Comparing methods with experiment: lattice constant a

### GdCuIn (P-62m)
| source | value | notes |
|---|---|---|
| expt. | 7.463 Å | - |
| GGA-PBEsol | 7.376 Å | calculated |

### Mg17La2 (P63/mmc)
| source | value | notes |
|---|---|---|
| expt. | 10.359 Å | Th2Ni17 type |
| GGA-PBE | 10.36 Å | calculated |

### C8H32N4O16P4 (I-4)
| source | value | notes |
|---|---|---|
| expt. | 10.746 Å | diffraction structure refinement |
| r2SCAN+D3(BJ) | 10.52 Å | calculated |

### YCo4B (P6/mmm)
| source | value | notes |
|---|---|---|
| expt. | 5.026 Å | CeCo4B type, 298 K |
| expt. | 5.02 Å | - |
| GGA-PBEsol | 4.926 Å | calculated |
| GGA-PBE | 5.009 Å | calculated |

### LaGa2Al2 (I4/mmm)
| source | value | notes |
|---|---|---|
| expt. | 4.276 Å | BaAl4 type, approximate composition, end of homogeneity range |
| GGA-PBE | 4.267 Å | calculated |
| r²SCAN | 4.266 Å | calculated |

### Ba2CaIrO6 (Fm-3m)
| source | value | notes |
|---|---|---|
| expt. | 8.364 Å | 298 K, diffraction |
| LDA | 8.254 Å | calculated |
| GGA-PBEsol | 8.324 Å | calculated |

### Ag2HgI4 (I-4)
| source | value | notes |
|---|---|---|
| expt. | 6.319 Å | 298 K, powder neutron diffraction |
| expt. | 6.33 Å | β |
| expt. | 6.29 Å | powder |
| r²SCAN | 6.427 Å | calculated |
| GGA-PBEsol | 6.306 Å | calculated |

### ZrSnTe (P4/nmm)
| source | value | notes |
|---|---|---|
| expt. | 4.055 Å | - |
| r²SCAN | 4.096 Å | calculated |
| GGA-PBEsol | 4.045 Å | calculated |
| LDA | 4.019 Å | calculated |
| PBE+D3(BJ) | 4.05 Å | calculated |
| GGA-PBE | 4.106 Å | calculated |

### TlYbS2 (P63/mmc)
| source | value | notes |
|---|---|---|
| expt. | 3.945 Å | hexagonal beta-RbScO2 type, single crystal, 273 K, single-crystal X-ray diffraction |
| HSE | 3.929 Å | calculated |

### LiErS2 (R-3m)
| source | value | notes |
|---|---|---|
| expt. | 3.875 Å | α-NaFeO2 type, X-ray diffraction |
| expt. | 3.881 Å | - |
| GGA-PBEsol | 3.855 Å | calculated |

### Suzuki-type Li6CoCl8
| source | value | notes |
|---|---|---|
| expt. | 10.258 Å | powder, diffraction |
| expt. | 10.275 Å | powder, X-ray diffraction |
| GGA-PBE | 10.28 Å | calculated |
| GGA-PBEsol | 10.14 Å | calculated |

### BiI3-type FeCl3
| source | value | notes |
|---|---|---|
| expt. | 6.065 Å | hexagonal, 298 K |
| rVV10 | 6.119 Å | calculated |

### PuNi3 (R-3m)
| source | value | notes |
|---|---|---|
| expt. | 5 Å | diffraction |
| GGA-PBEsol | 4.856 Å | calculated |

### pyrite-type SiAs2
| source | value | notes |
|---|---|---|
| expt. | 6.023 Å | diffraction |
| PBE0 | 6.014 Å | calculated |
| HSE | 6.021 Å | calculated |
| GGA-PBEsol | 6.031 Å | calculated |
| GGA-PBE | 6.106 Å | calculated |
| r²SCAN | 6.056 Å | calculated |

### CaIn2As2 (P63/mmc)
| source | value | notes |
|---|---|---|
| expt. | 4.148 Å | hexagonal EuIn2P2 type, single crystal, 200 K, single-crystal X-ray diffraction |
| GGA-PBE | 4.218 Å | calculated |
| r²SCAN | 4.177 Å | calculated |

### K8Na3Tl13 (R-3m)
| source | value | notes |
|---|---|---|
| expt. | 11.089 Å | X-ray diffraction |
| r²SCAN | 11.13 Å | calculated |